Simulation summary

Within DFT (r2SCAN), Ta₄MoC₄ (I4/m) is found to have a r²SCAN fraction of the positive part of CTE(300 K) compensated by modes with γi < 0 of 0.00 % and a direction-averaged CLTE at room temperature (full QHA with r2SCAN) of 5.1 ppm/K.
Within DFT (r2SCAN), a (112̄4) slab of W₅N₆ (P6₃/mcm) is found to have an E_vac − EF of 4.3 eV.
Within DFT (r2SCAN), MoRh2 (Pnma) is found to have a formation energy per atom of -0.3 eV per atom.
Te₂O₅ (P2₁) was studied in DFT (r2SCAN), where its lattice contribution to the thermal conductivity at room temperature, maximized over direction (Boltzmann equation, r2SCAN functional) equals 9.05 W m-1 K-1.
Cs₂SbBr₅ (Pnma) was studied in r²SCAN+rVV10, where its density equals 4.29 g/cm3, its E_hull (compound itself excluded from the hull) equals 10 meV atom⁻¹ and its energy of cohesion equals 2.90 eV per atom.
wurtzite GaAs (P6₃mc) was studied in r²SCAN+rVV10, where its cell volume per atom equals 22 Å3/atom. In experiments on GaAs (F-43m), the volume is 22.59 Å³/atom (diffraction).
Within r²SCAN, quasi-harmonic to first order, MgHgSi₂As₄ (I4̄) is found to have a r2SCAN-calculated average linear thermal expansivity at room temperature of 6.0 ppm/K, an average linear thermal expansion coefficient from 300 to 1000 K calculated with r2SCAN of 6.7 ppm/K, a mode-averaged Grüneisen parameter at room temperature calculated with the r²SCAN functional of 0.75, a thermal pressure coefficient αK_T at room temperature calculated with r²SCAN of 1.18 MPa/K, a r2SCAN a-axis CTE at room temperature of 8.9 ppm/K and an αb (300 K, r2SCAN) of 8.9 ppm/K.
Within DFT (r2SCAN), a (112̄) slab of MgIrBr₆ (C2) is found to have a surface energy per unit area of 0.1 J m-2.
Hf₄CN₃ (R3̄m) was studied in time-dependent LDA, where its energy loss at the strongest EEL peak by time-dependent density functional theory equals 22.6 eV.
Within hybrid DFT (HSE06), KSi2O3N (P6322) is found to have a lattice thermal conductivity κa at room temperature (Boltzmann transport, HSE06 hybrid functional) of 3.62 W m-1 K-1, a lattice thermal conductivity κb at room temperature from HSE06 BTE calculations of 3.62 W m-1 K-1, a lattice part of the thermal conductivity parallel to c at room temperature (Boltzmann transport theory, HSE06 hybrid DFT) of 6.41 W m-1 K-1, a thermal-conductivity-weighted median phonon mean free path at room temperature from HSE06 BTE calculations of 3.0 nm, an average lattice thermal conductivity without isotope scattering at room temperature from the Boltzmann transport equation using HSE06 of 4.58 W m-1 K-1 and a four-phonon scattering fraction for heat-carrying phonons at room temperature (BTE, HSE06) of 18.4 %.
Within HSE06+D3, cyclododecasulfur (S) is found to have a computed Eg of 3.1 eV. In the lab, S (native sulfur, Fddd) shows a band gap of 2.6 eV (approximate).
The (11-1) surface of Sr2As2O7 (C2/m) was studied in DFT (r2SCAN) (remark: perhaps lowered by a distortion), where its surface energy per unit area equals 0.6 J m-2.